Simulation summary

GaInNSb [R3m], (10-10) biaxial strain, ε = +0.8%; DFT-PBE; mean density of states in a window of roughly ±0.2 eV centred on EF 0.249 states/eV per atom; average in-plane stress (tensile positive) 0.638 GPa
CuCoTi2 [P4/mmm], [100] axis strained uniaxially by -1%; DFT-r2SCAN; volume 13.5 Å^3/atom
CsCl-type ZnLa [Pm-3m]; DFT-r2SCAN; mean density of states in a window of roughly ±0.2 eV centred on EF 1.008 states/eV per atom; mean magnitude of the group velocity on the Fermi surface 4.051 10⁵ m/s
ordered KTa0.5Nb0.5O3 [P4mm], under biaxial strain of +1.6% in the (001) plane, other dimensions fixed; HSE06@PBE; calculated minimum vertical band gap 4.148 eV
ScFe6Ge6 [P6/mmm], spins ferromagnetic; DFT-PBE; unit-cell parameter a 5.064 Å; c 8.103 Å; density 7.528 g/cm³; average distance from each atom to its closest neighbor 2.524 Å; vs experiment: ScFe6Ge6 (P6/mmm): a = 5.043, c = 8.043 Å (2 K, powder neutron diffraction)
Pd4Ba2PSi3 [P4mm]; PET-OMat-S (machine-learned potential); bulk modulus B 77 GPa
Ca2SeSO2 [R3m]; DFT-r2SCAN; CBM effective mass 0.62 m_e
NdLaAg2O4 [I-4m2]; MACE-MPA-0 (machine-learned potential); lowest Γ-point phonon frequency excluding acoustic modes (imaginary reported as negative) -29.51 cm^-1
ordered Mg0.2Hg0.8S0.8Se0.2 [R3m]; DFT-PBEsol; volume 25.6 Å^3/atom
ordered InTe0.5Se0.25S0.25 [P3m1], (0001) biaxial strain, ε = -3%; PBE0; calculated band gap 1.64 eV
Fe [Im-3m], started as Fmmm; MACE-MPA-0 (machine-learned potential); Voigt–Reuss–Hill shear modulus 98.90 GPa; aggregate Young's modulus Y (VRH) 255.5 GPa; elastic constant C11 292.3 GPa; elastic constant C12 160.6 GPa; elastic constant C44 129.8 GPa; energy relative to bcc 0.00 meV per atom; vs experiment: shear modulus = 82 GPa (α, 293 K), Young's modulus = 200 GPa (bcc, 298 K), C11 = 234 GPa (single crystal, 300 K), C12 = 140 GPa (α, 298 K), C44 = 116.5 GPa (bcc, single crystal, 298 K)
Ga2Al3P3As2 [R3m], +0.75% biaxial strain in the (0001) plane; PBEsol+D3; CBM effective mass 0.12 m_e